Computed values

SrPbO2 (P-3m1) / r2SCAN / average electron effective mass 0.53 m0
rhombohedral Y4N3 (#166) / PBEsol / near-Fermi-level density of states (DOS, window half-width ≈ 0.2 eV) 0.225 states/eV per atom
tetragonal Ca2MgAg4Cd3 (#115) / r2SCAN / near-Fermi-level density of states (DOS, window half-width ≈ 0.2 eV) 0.407 states/eV per atom
rhombohedral ScCuTe2 (#166) / r2SCAN / Hill shear modulus 15.04 GPa / E_Hill 41.75 GPa / elastic stiffness c11 101.8 GPa / elastic stiffness c12 40.91 GPa / elastic stiffness c13 42.41 GPa
tetragonal LiBSe2 (#122) / r2SCAN+D3(BJ)-ATM+SOC / enthalpy of formation -0.7 eV/atom
orthorhombic Pb3CdSSe3 (#44), [100] axis strained uniaxially by +2% / HSE06 / average electron effective mass 0.18 m0
rhombohedral VMn3Se6 (#148) / SevenNet-0 (machine-learned potential) / lowest optical-branch frequency at the BZ center (negative for an imaginary mode) 30.68 cm^-1
orthorhombic CaPdAgSn2 (#22), I-4m2 ordering / MS-PBEl / near-Fermi-level density of states (DOS, window half-width ≈ 0.4 eV) 0.442 states/eV per atom
tetragonal Mn2FePb (#123) / LDA / orbital magnetic moment of the most magnetic element 0.021 μB
hexagonal YGaCO (#186) / HSE06+BSE / R(589 nm) 24.87 % / refractive index at a wavelength of 589 nm 2.989
orthorhombic Co8InSiAl6 (#69), FM state / PBEsol / magnetic moment 0.1 Bohr magnetons per atom
trigonal InMnVF6 (#149) / PBEsol+DMFT / calculated band gap 0.0 eV
tetragonal In7P5As2 (#119), ε_biax = +4.5% in the (100) plane, all other strains zero / r2SCAN / energy difference ΔE with respect to the unstrained lattice 46.73 meV per atom / direction-averaged in-plane stress σ_ip (positive for tension) 5.705 GPa
monoclinic Fe3Pt2Ni (#12), under 9 GPa / r2SCAN-L / near-Fermi-level density of states (DOS, window half-width ≈ 0.2 eV) 0.582 states/eV per atom / spin polarization near E_F -52.78 % / largest single-site spin moment (m_max) 2.825 μB
orthorhombic Ir3Co (#44), parallel spins / PBEsol / average volume per atom 13 Å³ per atom
monoclinic LaCe2Sn3Bi6 (#12), [010] axis strained uniaxially by +2% / HISS / near-Fermi-level density of states (DOS, window half-width ≈ 0.4 eV) 0.700 states/eV per atom
orthorhombic AgMnSnSe4 (#74) / PET-OMat-S (machine-learned potential) / enthalpy of formation -0.4 eV/atom
monoclinic C4O2Se4 (#14) / PBEsol+D3(BJ) / harmonic average of the effective mass of holes over crystal directions 4.211 m0
Ge2CdO2I2 (C2/m) / rVV10 / average electron effective mass 0.45 m0
cubic Ru13Sn3 (#221), at the lattice parameters of Fe13Sn3 / OFR2 / magnetic moment 0.2 Bohr magnetons per atom
Li5NBr2 (Immm) / DD-RSH-CAM / calculated band gap 4.4 eV
tetragonal SnNi3 (#139) / r2SCAN / enthalpy of formation -0.1 eV/atom; vs measured: SnNi3 (P63/mmc): formation enthalpy = -97.3 kJ/mol (298 K)
Cs2CuAuCl2Br4 (I4/mmm) / MACE-MPA-0 (machine-learned potential) / elastic stiffness c44 1.76 GPa / Poisson's ratio (Hill) 0.344 / longitudinal acoustic velocity (polycrystalline average) 2.018 km/s / transverse elastic wave velocity in the polycrystal 0.983 km/s / elastic-constant Debye temperature T_D 100.8 K
tetragonal Ce2PdIn8 (#123), [100] axis strained uniaxially by -1.5% / PET-OMat-S (machine-learned potential) / average volume per atom 25 Å³ per atom
monoclinic NaGaCr2O8 (#12), ε_biax = +3.6% in the (100) plane, all other strains zero / PBEsol / average electron effective mass 2.38 m0
hexagonal SrGa2 (#191) / PBEsol / near-Fermi-level density of states (DOS, window half-width ≈ 0.2 eV) 0.440 states/eV per atom / Fermi-surface average of v_F 5.601 10⁵ m/s
hexagonal Sb2Si3S9 (#176), (0001) plane strained biaxially by +2% / DD-PBE0 / calculated min. direct gap 2.896 eV
orthorhombic CaYIr2Ga (#44) / r2SCAN / average volume per atom 20 Å³ per atom
triclinic PbCd2ZnSe4 (#1) / B1WC / calculated band gap 1.9 eV
orthorhombic TaWIr3Co3 (#38), under 20 GPa / PBEsol / average volume per atom 12 Å³ per atom
monoclinic In3GaTeSe3 (#8) / rev-vdW-DF2 / average volume per atom 30 Å³ per atom
monoclinic Na2CuF4 (#14), (010) plane strained biaxially by +2.4% / PBEsol / average volume per atom 13 Å³ per atom; vs measured: unstrained Na2CuF4 (P21/c): volume = 12.26 Å³/atom (diffraction)